Q: What does SevenNet-0 (machine-learned potential) give for ordered Sn0.5Si0.5O2 (Pnc2) (remark: doubtful: it relaxed to a cell whose proportions differ from the given one's by over 8%; without LO-TO splitting)?
A: The highest phonon wavenumber at q = 0 (without LO–TO splitting) is 895 cm⁻¹.

Experiment gives Al2O3 (corundum, R-3c) at ambient pressure a highest zone-centre phonon of 751 cm⁻¹ (ceramic, Raman backscattering).
Q: What does LDA give for corundum (Al2O3) (at 5 GPa) (remark: without LO-TO splitting)?
A: The highest phonon wavenumber at q = 0 (without LO–TO splitting) is 777 cm⁻¹.

Q: What does PET-OMAD-S+D3(BJ) (machine-learned potential) give for ordered InTe0.5Se0.5 (R3m) (remark: without LO-TO splitting)?
A: The highest phonon wavenumber at q = 0 (without LO–TO splitting) is 214 cm⁻¹.

Q: What does r²SCAN give for theta-TaN (+3.6% uniaxial strain along [0001], other dimensions held) (remark: without LO-TO splitting)?
A: The highest phonon wavenumber at q = 0 (without LO–TO splitting) is 489 cm⁻¹.

Q: What does GGA-PBEsol give for AuZn (Fd-3m) (remark: without LO-TO splitting)?
A: The highest phonon wavenumber at q = 0 (without LO–TO splitting) is 146 cm⁻¹.

Q: What does PET-OMAD-S+D3(BJ) (machine-learned potential) give for HgZnSeTe (R3m) (+1.2% biaxial strain in the (0001) plane) (remark: without LO-TO splitting)?
A: The highest phonon wavenumber at q = 0 (without LO–TO splitting) is 216 cm⁻¹.

Measurements on unstrained BiSbO4 (C2/c) find a highest zone-centre phonon of 783 cm⁻¹ (powder, Raman).
Task: estimate the GGA-PBE result for BiSbO4 (Cmmm) (+0.8% uniaxial strain along [010]) (remark: without LO-TO splitting).
Answer: highest phonon wavenumber at q = 0 (without LO–TO splitting) 663 cm⁻¹

Task: estimate the LDA result for Ge5Si (Imm2) (-1% uniaxial strain along [100]) (remark: without LO-TO splitting).
Answer: highest phonon wavenumber at q = 0 (without LO–TO splitting) 399 cm⁻¹

Q: What does GGA-PBEsol give for Sr2ScNbO6 (P4/mmm) (remark: without LO-TO splitting)?
A: The highest phonon wavenumber at q = 0 (without LO–TO splitting) is 784 cm⁻¹.

Q: What does GGA-PBE give for In2AlAsSb2 (Imm2) (-1.5% biaxial strain in the (001) plane) (remark: without LO-TO splitting)?
A: The highest phonon wavenumber at q = 0 (without LO–TO splitting) is 312 cm⁻¹.

Task: estimate the GGA-PBE result for ordered Mg0.75Zn0.25O (Imm2) (+2% uniaxial strain along [100], other dimensions held) (remark: without LO-TO splitting).
Answer: highest phonon wavenumber at q = 0 (without LO–TO splitting) 527 cm⁻¹

Q: What does GFN1-xTB (tight binding) give for Al3PAs2 (P3m1) (remark: without LO-TO splitting)?
A: The highest phonon wavenumber at q = 0 (without LO–TO splitting) is 408 cm⁻¹.

Task: estimate the PET-OMat-S (machine-learned potential) result for Ta2HfSi6 (C222) (remark: without LO-TO splitting).
Answer: highest phonon wavenumber at q = 0 (without LO–TO splitting) 386 cm⁻¹

Q: What does GGA-PBEsol give for B2NP (R3m) (remark: without LO-TO splitting)?
A: The highest phonon wavenumber at q = 0 (without LO–TO splitting) is 989 cm⁻¹.

Task: estimate the MACE-MPA-0 (machine-learned potential) result for WMo7N8 (P3m1) (remark: without LO-TO splitting).
Answer: highest phonon wavenumber at q = 0 (without LO–TO splitting) 660 cm⁻¹

Q: What does PET-MAD-S 1.6+D3(BJ) (machine-learned potential) give for ordered AlTe0.5Se0.5 (R3m) (remark: without LO-TO splitting)?
A: The highest phonon wavenumber at q = 0 (without LO–TO splitting) is 439 cm⁻¹.

Q: What does MACE-MPA-0 (machine-learned potential) give for PdPt2NiSi4 (Pm) (remark: without LO-TO splitting)?
A: The highest phonon wavenumber at q = 0 (without LO–TO splitting) is 392 cm⁻¹.

Task: estimate the GFN1-xTB (tight binding) result for InGa2PAs2 (P3m1) (remark: without LO-TO splitting).
Answer: highest phonon wavenumber at q = 0 (without LO–TO splitting) 332 cm⁻¹

Task: estimate the GGA-PBE result for LiBaAs (P-6m2) (+2.4% biaxial strain in the (0001) plane, other dimensions held) (remark: without LO-TO splitting).
Answer: highest phonon wavenumber at q = 0 (without LO–TO splitting) 307 cm⁻¹

Task: estimate the PET-OMAD-S (machine-learned potential) result for HfTaSi4 (F222) (remark: without LO-TO splitting).
Answer: highest phonon wavenumber at q = 0 (without LO–TO splitting) 392 cm⁻¹

Q: What does GGA-PBEsol give for ScInO3 (R3c) (-0.5% biaxial strain in the (10-10) plane) (remark: without LO-TO splitting)?
A: The highest phonon wavenumber at q = 0 (without LO–TO splitting) is 628 cm⁻¹.

Task: estimate the SevenNet-l3i5 (machine-learned potential) result for SnGeSeTe (P4mm) (remark: without LO-TO splitting).
Answer: highest phonon wavenumber at q = 0 (without LO–TO splitting) 142 cm⁻¹

Q: What does SevenNet-l3i5 (machine-learned potential) give for a 2D slab of ordered GeS0.5Se0.5 (+4% biaxial strain in its plane) (remark: without LO-TO splitting)?
A: The highest phonon wavenumber at q = 0 (without LO–TO splitting) is 279 cm⁻¹.

Experiment gives ZnO (P63mc) a highest zone-centre phonon of 552 cm⁻¹ (the silent B1 mode, at 10 K, by inelastic neutron scattering, on a single crystal).
Q: What does Tersoff (force field) give for wurtzite ZnO (P63mc) (-0.5% uniaxial strain along [11-20]) (remark: without LO-TO splitting)?
A: The highest phonon wavenumber at q = 0 (without LO–TO splitting) is 670 cm⁻¹.